DFT results

Within PBEsol, the (101) face of Th<sub>3</sub>Si<sub>2</sub> [P4/mbm] (7.3 Å film) is found to have an E<sub>surf</sub> of 1.69 J/m².
The (11-20) face of B<sub>3</sub>N<sub>2</sub>P [P3m1] (5.5 Å film) was studied in PBEsol, where its valence band maximum below the vacuum level equals 5.24 eV.
In the lab, GaP (F-43m) shows a volume of 20.24 Å³/atom (diffraction). Within LDA, zinc-blende gallium phosphide [F-43m] is found to have a V/N of 19.7 Å3/atom.
Within PBEsol, Ca<sub>4</sub>HfZr<sub>3</sub>Te<sub>12</sub> [P-1] (remark: doubtful: the gap is so narrow that the bands may be crossed or inverted) is found to have a computed bandgap of 0.06 eV.
A neutral Si vacancy in TiSiO<sub>4</sub> (titanium orthosilicate) [F-43m] (24-atom cell, from the pure elements) was studied in PBE, where its E<sub>form</sub> equals 16.23 eV.
A neutral Al vacancy (site 2 of 3) in D023 ZrAl3 [I4/mmm] (40-atom cell, Al-rich) was studied in LDA (remark: doubtful: it includes the strain energy of another functional's geometry), where its E<sub>form</sub> equals 2.48 eV.
Within HSE06@PBE, Au<sub>3</sub>NbSe<sub>3</sub>S [R3m] is found to have a computed largest energy gap near the Fermi level of 1.149 eV and a computed HOMO-LUMO gap of 1.149 eV.
Hf2CSn MAX phase [P63/mmc] was studied in r2SCAN, where its density of states within about 0.4 eV of the Fermi energy equals 0.334 states/eV per atom.
Within PBE+D3(BJ), H incorporated on the O sublattice (site 4 of 5) in SiO<sub>2</sub> (silica) [C2] (1 in 16) is found to have a total spin magnetic moment of the cell of 1 μB and a maximum local spin moment of 0.072 μB.
Within PBEsol, the (010) face of La<sub>2</sub>OS<sub>2</sub> [Pnma] (4.1 Å film) is found to have a valence band maximum below the vacuum level of 5.25 eV.
A 2D sheet of MgSbS<sub>3</sub> was studied in PBE, where its EA equals 4.88 eV.
Within PBE, a (10-10) film of NbN (about 8 Å thick) is found to have a lattice constant a of 2.983 Å, a length of lattice vector b of 5.564 Å, a mean nearest-neighbour (NN) spacing of 2.156 Å and a vertical height h between the lowest and highest atoms of 6.448 Å.
Within PBE, the (100) face of MoP<sub>2</sub> (molybdenum diphosphide) [C2/m] (3.7 Å film) (remark: doubtful: it includes the strain energy of another functional's geometry) is found to have an E<sub>surf</sub> of 1.41 J/m².
The (10-10) face of FePd (iron palladium) [R-3m] (4.7 Å film) was studied in SevenNet-l3i5 (machine-learned potential), where its E<sub>surf</sub> equals 1.34 J/m².
Within PBE, Si<sub>3</sub>GeO<sub>8</sub> [P3m1] is found to have a computed bandgap of 4.40 eV.
Within PBE, the (100) face of PdNiGe<sub>2</sub> [Pmn2<sub>1</sub>] (5.4 Å film) is found to have a density of states within about 0.2 eV of the Fermi energy of 0.456 states/eV per atom.